Formula, Symmetry, System, lab value, Functional, Remark, Result
GeTaCSn, P3m1, -, -, PBEsol, -, volume 18.4 Å³/atom
NbZrSrKO6, F-43m, -, -, optB88-vdW, -, energy of formation -3.33 eV/atom
AlGa2P2Sb, P3m1, at the lattice parameters of Ga2AlAs2Sb, -, r2SCAN, -, bulk modulus 52 GPa
NiSi2 (nickel disilicide), Fm-3m, uniaxial [111] strain of -1%, -, PET-OMAD-S (machine-learned potential), -, "energy relative to the unstrained cell 0.724 meV/atom; uniaxial stress, positive in tension -1.656 GPa"
AlInBN3, P3m1, at the lattice parameters of GaAlBN3, -, PBE, -, mean distance to the nearest neighbour 1.708 Å; mean distance from the In site to its 4 nearest neighbours 2.013 Å
ordered Sc0.25Al0.75N, P-43m, -, -, GW (G0W0 from PBE), -, calculated band gap 4.37 eV
GaInO3, R32, +2% isotropic strain within the (0001) plane, -, PBEsol, -, mean electron mass 0.16 m_e
HgLa4ZnSe8, I-4, -, -, PBE, -, energy of formation -1.50 eV/atom
Fe3Si (triiron silicide), Pm-3m, -, Fe3Si (Fm-3m): volume 11.34 Å³/atom (diffraction), PBE, -, volume 11.5 Å³/atom
TaZrHfS6, -, "atomically thin sheet, both in-plane lattice constants changed by +0.75%", -, PBE, -, mean distance to the nearest neighbour 2.514 Å; height between the outermost atoms 2.977 Å; shortest distance from S to its first shell of neighbours 2.471 Å; longest distance from S to its first shell of neighbours 2.593 Å
VGaTe4, P2/m, uniaxial [001] strain of -1%, -, PBE+D3(BJ), -, calculated band gap 0.00 eV
CuAu-ordered copper indium sulfide, P-4m2, -, CuInS2 (I-42d): volume 21.20 Å³/atom (diffraction), PBEsol, -, volume 20.8 Å³/atom
InN, F-43m, +3% uniaxial strain along [110], -, GFN1-xTB (tight binding), -, lowest optical phonon at the zone centre (negative if imaginary) 414.5 cm⁻¹
rhombohedral barium titanate, -, -, "BaTiO3 (P4mm): formation enthalpy -1660 kJ/mol (298 K, Barin's thermochemical tables)", PBE, doubtful: it includes the strain energy of another functional's geometry, energy of formation -3.10 eV/atom
Sn3TiS8, R-3m, uniaxial [11-20] strain of +2%, -, r2SCAN, -, calculated band gap 0.72 eV
Sc2InGaO6, P-3m1, "+1.6% biaxial strain in the (0001) plane, other dimensions held", -, PW91, -, calculated band gap 1.94 eV